Within MACE-MPA-0 (machine-learned potential), VCo3GeSi3 (R3) (remark: without LO-TO splitting) is found to have a highest phonon wavenumber at q = 0 (without LO–TO splitting) of 397 cm-1. In experiments on unstrained AlAs (zinc blende, F-43m), the highest zone-centre phonon is 363 cm⁻¹ (Raman). Within DFT (PBEsol), zinc-blende AlAs (F-43m) (-0.75% uniaxial strain parallel to [111]) (remark: without LO-TO splitting) is found to have a highest phonon wavenumber at q = 0 (without LO–TO splitting) of 356 cm-1. Within DFT (PBE), α-AlF₃ (R-3c) (remark: without LO-TO splitting) is found to have a highest phonon wavenumber at q = 0 (without LO–TO splitting) of 685 cm-1. YLuO₃ (P3m1) (uniaxial [0001] strain of +2.4%, laterally clamped) was studied in DFT (PBEsol) (remark: without LO-TO splitting), where its highest phonon wavenumber at q = 0 (without LO–TO splitting) equals 515 cm-1. Hf2ZrS6 (R-3) (-1% biaxial strain in the (0001) plane) was studied in PBE+D3(BJ) (remark: without LO-TO splitting), where its highest phonon wavenumber at q = 0 (without LO–TO splitting) equals 335 cm-1. In the lab, unstrained PbTe (Fm-3m) shows a highest zone-centre phonon of 31.7 cm⁻¹ (a transverse optical mode, at 300 K). B1 PbTe (+1.5% uniaxial strain parallel to [001]) was studied in PET-MAD-S 1.6 (machine-learned potential) (remark: without LO-TO splitting), where its highest phonon wavenumber at q = 0 (without LO–TO splitting) equals 34 cm-1. Within DFT (PBEsol), Pd₃Au (Pm-3m) (with the lattice vectors of Ag₃Au) (remark: without LO-TO splitting) is found to have a highest phonon wavenumber at q = 0 (without LO–TO splitting) of 168 cm-1. SnGe3 (P-3m1) (+1.6% biaxial strain in the (0001) plane) was studied in PET-OMat-S (machine-learned potential) (remark: without LO-TO splitting), where its highest phonon wavenumber at q = 0 (without LO–TO splitting) equals 257 cm-1. SiSn (P6₃mc) (uniaxial [1-100] strain of +2%, laterally clamped) was studied in GFN1-xTB (tight binding) (remark: without LO-TO splitting), where its highest phonon wavenumber at q = 0 (without LO–TO splitting) equals 353 cm-1. Experimentally, Ge (Fd-3m) has a highest zone-centre phonon of 301 cm⁻¹ (Raman spectroscopy). Within DFT (PBEsol), β-tin Ge (remark: without LO-TO splitting) is found to have a highest phonon wavenumber at q = 0 (without LO–TO splitting) of 178 cm-1. ScSbSTe₂ (Pm) was studied in MACE-MPA-0 (machine-learned potential) (remark: without LO-TO splitting), where its highest phonon wavenumber at q = 0 (without LO–TO splitting) equals 280 cm-1. Within PET-OMat-S (machine-learned potential), CaAl₂ (I4/mmm) (remark: without LO-TO splitting) is found to have a highest phonon wavenumber at q = 0 (without LO–TO splitting) of 272 cm-1. Within vdW-DF-cx, CdHgSSe (P3m1) (remark: without LO-TO splitting) is found to have a highest phonon wavenumber at q = 0 (without LO–TO splitting) of 270 cm-1. Experimentally, unstrained BaTiO3 (P4mm) has a highest zone-centre phonon of 519 cm⁻¹ (polycrystal, Raman). Within rigid-ion Morse (force field), cubic BaTiO₃ (Pm-3m) (-1.6% uniaxial strain parallel to [110]) (remark: without LO-TO splitting) is found to have a highest phonon wavenumber at q = 0 (without LO–TO splitting) of 662 cm-1. Experiment gives unstrained GaSb (zinc blende, F-43m) a highest zone-centre phonon of 225.6 cm⁻¹ (Raman scattering). Within PBE+D3, wurtzite GaSb (uniaxial [11-20] strain of +2.4%, laterally clamped) (remark: without LO-TO splitting) is found to have a highest phonon wavenumber at q = 0 (without LO–TO splitting) of 226 cm-1. TaMo (Cmmm) was studied in PET-OMat-S (machine-learned potential) (remark: without LO-TO splitting), where its highest phonon wavenumber at q = 0 (without LO–TO splitting) equals 207 cm-1. cubic LaH₃ was studied in DFT (PBEsol) (remark: without LO-TO splitting), where its highest phonon wavenumber at q = 0 (without LO–TO splitting) equals 965 cm-1. Within AM05, NaCl-type HfC (remark: without LO-TO splitting) is found to have a highest phonon wavenumber at q = 0 (without LO–TO splitting) of 457 cm-1. When unstrained TiO2 (rutile, P42/mnm) is measured, the highest zone-centre phonon is 826 cm⁻¹ (Raman-active B2g mode). rutile TiO₂ (ε_biax = -1.2% in the (001) plane) was studied in DFT (PBEsol) (remark: without LO-TO splitting), where its highest phonon wavenumber at q = 0 (without LO–TO splitting) equals 816 cm-1. Within MACE-MPA-0 (machine-learned potential), Sb₂SC (P6₃/mmc) (remark: without LO-TO splitting) is found to have a highest phonon wavenumber at q = 0 (without LO–TO splitting) of 185 cm-1. La₂FeAlO₆ (I4/m) was studied in PET-OMat-S (machine-learned potential) (remark: without LO-TO splitting), where its highest phonon wavenumber at q = 0 (without LO–TO splitting) equals 653 cm-1. Within DFT (PBEsol), Ga₄PAs₃ (Cm) (remark: without LO-TO splitting) is found to have a highest phonon wavenumber at q = 0 (without LO–TO splitting) of 342 cm-1. Within PET-MAD-S 1.6 (machine-learned potential), Mg2MoN2I (P-6m2) (remark: doubtful: it relaxed to a cell whose proportions differ from the given one's by over 8%; without LO-TO splitting) is found to have a highest phonon wavenumber at q = 0 (without LO–TO splitting) of 535 cm-1. In the lab, unstrained MgO (rocksalt, Fm-3m) shows a highest zone-centre phonon of 401 cm⁻¹ (powder, IR absorption). Within rigid-ion Morse (force field), h-MgO (P6₃/mmc) (ε_biax = -0.8% in the (11-20) plane) (remark: without LO-TO splitting) is found to have a highest phonon wavenumber at q = 0 (without LO–TO splitting) of 626 cm-1. In the lab, InN (F-43m) shows a highest zone-centre phonon of 457 cm⁻¹ (film, Raman scattering). w-InN was studied in PBE+D3(BJ) (remark: without LO-TO splitting), where its highest phonon wavenumber at q = 0 (without LO–TO splitting) equals 541 cm-1. Zn2SSe (P3m1) (+3% biaxial strain in the (0001) plane) was studied in DFT (PBEsol) (remark: without LO-TO splitting), where its highest phonon wavenumber at q = 0 (without LO–TO splitting) equals 294 cm-1. A 2D sheet of WAsBr was studied in rev-vdW-DF2 (remark: without LO-TO splitting), where its highest phonon wavenumber at q = 0 (without LO–TO splitting) equals 273 cm-1. WC-type CrC (ε_biax = -2% in the (0001) plane) was studied in MACE-MPA-0 (machine-learned potential) (remark: without LO-TO splitting), where its highest phonon wavenumber at q = 0 (without LO–TO splitting) equals 440 cm-1. ZrC (R3m) was studied in DFT (PBE) (remark: without LO-TO splitting), where its highest phonon wavenumber at q = 0 (without LO–TO splitting) equals 630 cm-1. As measured, MoO3 (α, orthorhombic, Pnma) has a highest zone-centre phonon of 995 cm⁻¹ (powder, Raman-active modes only, Raman scattering). Within PET-OMAD-S (machine-learned potential), cubic MoO₃ (remark: without LO-TO splitting) is found to have a highest phonon wavenumber at q = 0 (without LO–TO splitting) of 547 cm-1. Pb₂SeTe (R-3m) was studied in DFT (LDA) (remark: without LO-TO splitting), where its highest phonon wavenumber at q = 0 (without LO–TO splitting) equals 127 cm-1. A 2D sheet of VS₂ (with the lattice vectors of WS₂) was studied in DFT (PBEsol) (remark: without LO-TO splitting), where its highest phonon wavenumber at q = 0 (without LO–TO splitting) equals 421 cm-1.